Computed values

CsI8Rb (space group #7), under biaxial strain of +2% in the (001) plane; HSE06@PBE; calculated Eg 2.61 eV
AlN (aluminum nitride) (space group #194); LDA; calculated Eg 4.78 eV [lab value: AlN (P63mc): band gap = 6.1 eV (direct)]
SnGeSe2, sheet, +1.2% biaxial strain in its plane; HSEsol; calculated lowest direct band-gap energy E_dir 1.742 eV
GeW (space group #51); PBEsol; V/N 14.9 Å³/atom
In3As2Sb (space group P2/m); PET-MAD-S 1.6 (machine-learned potential); V/N 24.7 Å³/atom
α-cesium monoantimonide; PET-OMat-S (machine-learned potential); formation energy per atom -0.46 eV/atom
CuInO (space group #67); PBEsol; N(E) within ~0.4 eV of EF 0.145 states/eV per atom
KLaTi2O6 (space group P4/mmm); PBEsol (remark: doubtful); CBM effective mass 0.60 m_e
SiO2 (silicon dioxide) (space group #141), under biaxial strain of +1.5% in the (100) plane; BKS (force field); V/N 8.4 Å³/atom [lab value: unstrained SiO2 (P3121): volume = 12.58 Å³/atom (diffraction)]
GeN4Si2 (space group #6), under biaxial strain of -1% in the (100) plane; GFN1-xTB (tight binding); CBM effective mass 0.87 m_e
Ca2GaPb (space group #38), keeping the Ca2GaSn lattice; PBEsol; avg. Fermi velocity vF 4.272 10⁵ m/s
CFO3RbZn (space group #187); SevenNet-l3i5 (machine-learned potential); formation energy per atom -1.67 eV/atom
CdZn3S2Te2 (space group Cmm2), P2 order; PBE+D3(BJ); calculated Eg 0.70 eV
HfWSi4 (space group P2/c); PBEsol; formation energy per atom -0.46 eV/atom
T2-B2Mo5Si, under 2.5 GPa; PBEsol; N(E) within ~0.4 eV of EF 0.617 states/eV per atom
BiO6Sr2Ta (space group #148); SevenNet-l3i5 (machine-learned potential); formation energy per atom -2.55 eV/atom